Calculated properties

When unstrained Cs2AgBiCl6 (Fm-3m) is measured, the highest zone-centre phonon is 280 cm⁻¹ (single crystal, Raman spectroscopy at 532 nm). Within r²SCAN, cubic Cs2AgBiCl6 (Fm-3m, no. 225) (keeping the Cs2AgInCl6 lattice) (remark: without LO-TO splitting) is found to have a highest zone-center phonon frequency of 314 cm-1.
As measured, unstrained Se (P3121) has a band gap of 1.79 eV. trigonal Se (P3121, no. 152) ((0001)-plane biaxial strain: +1.5%) was studied in HSE06@PBE, where its calculated band gap equals 1.2 eV.
When unstrained GaSb (zincblende, F-43m) is measured, the band gap is 0.81 eV (4 K). GaSb ((110)-plane biaxial strain: +0.8%) was studied in GGA-PBE (remark: doubtful: the gap is so narrow that the bands may be crossed or inverted), where its calculated smallest direct gap equals 0.108 eV.
InAlSbAs (Pmm2) was studied in MACE-MPA-0 (machine-learned potential), where its volume equals 29 Å³/atom.
WMo3S3Se5 (P3m1) (-2.4% biaxial strain in the (0001) plane) was studied in GFN1-xTB (tight binding) (remark: doubtful: it relaxed to a cell whose proportions differ from the given one's by over 8%), where its hole mass (harmonic mean over directions) equals 0.961 m_e, its energy relative to the unstrained cell equals 12.53 meV/atom and its mean in-plane stress, positive in tension equals -4.611 GPa.
PtCoGeSi (Pmn21) was studied in MACE-MPA-0 (machine-learned potential), where its formation energy equals -0.5 eV/atom.
Within GGA-PBEsol, monoclinic ordered W0.25Mo0.75 (P2/m, no. 10) (+3% [100] uniaxial strain) is found to have a longest distance from Mo to its first shell of neighbours of 2.794 Å and a mean transverse strain of -0.899 %.
Within HSE03, cubic ordered Sn0.375Si0.625 (P-43m, no. 215) is found to have a calculated band gap of 0.9 eV.
As measured, Co0.75Mn0.25 (alloy, Fm-3m) has a saturation moment per atom of 0.5 μB (magnetisation). Within GGA-PBE, cubic MnCo3 (Pm-3m, no. 221) is found to have a net magnetic moment of 0.4 μB/atom.
rhombohedral AlBiO3 (R-3, no. 148) ((0001)-plane biaxial strain: +2.4%) was studied in r²SCAN+D4 (remark: without LO-TO splitting), where its highest zone-center phonon frequency equals 717 cm-1.
Measurements on Sb2Te3 (R-3m) find a bulk modulus of 44.8 GPa (single crystal). Within PBE+D3(BJ), rhombohedral Sb2Te3 (R-3m, no. 166) is found to have a bulk modulus of 40 GPa.
tetragonal ordered Sc0.5In0.5N (P4/mmm, no. 123) ([100], [001] shear strain component = +1.12%) was studied in HSE, where its calculated band gap equals 1.7 eV.
YGa2N3 (P3m1) was studied in AM05, where its calculated band gap equals 1.2 eV.
hexagonal InAsS2 (P-6m2, no. 187) was studied in GGA-PBEsol, where its lowest optical phonon at the zone centre (negative if imaginary) equals -38.84 cm⁻¹.
Within r²SCAN, antifluorite Be2Si is found to have a volume of 12 Å³/atom.
Within GGA-PBE, tetragonal EuPdAgAs2 (P4/nmm, no. 129) is found to have a density of 8.193 g/cm³, a mean distance to the nearest neighbour of 2.711 Å, a lattice constant a of 4.460 Å, a lattice constant c of 10.52 Å and a mean distance from the Ag site to its 4 nearest neighbours of 2.726 Å.
orthorhombic ordered Cu2Sb0.25As0.75 (Amm2, no. 38) was studied in MACE-MPA-0 (machine-learned potential), where its volume equals 15 Å³/atom.
hexagonal Mg2InGaO5 (P63/mmc, no. 194) was studied in GGA-PBE, where its formation energy equals -2.2 eV/atom.
Within MEAM (force field), trigonal MnCoNi (P3m1, no. 156) ((0001)-plane biaxial strain: +1.5%) is found to have an energy relative to the unstrained cell of 4.627 meV/atom and a mean in-plane stress, positive in tension of 4.245 GPa.
Within vdW-DF, orthorhombic TiVO4 (Pmn21, no. 31) is found to have a volume of 11 Å³/atom.
Within AM05, Li2NbBiO6 (R3) is found to have a calculated band gap of 1.6 eV.
InGa2AlO6 (Cm) was studied in HSE06@PBE, where its calculated band gap equals 3.8 eV.
Within LDA, AlB3N4 (Pmm2) (at 2 GPa) is found to have a hole mass (harmonic mean over directions) of 1.159 m_e.
Sr2HfGeO6 (Fm-3m) was studied in GW (G0W0 from PBE), where its calculated smallest direct gap equals 5.938 eV.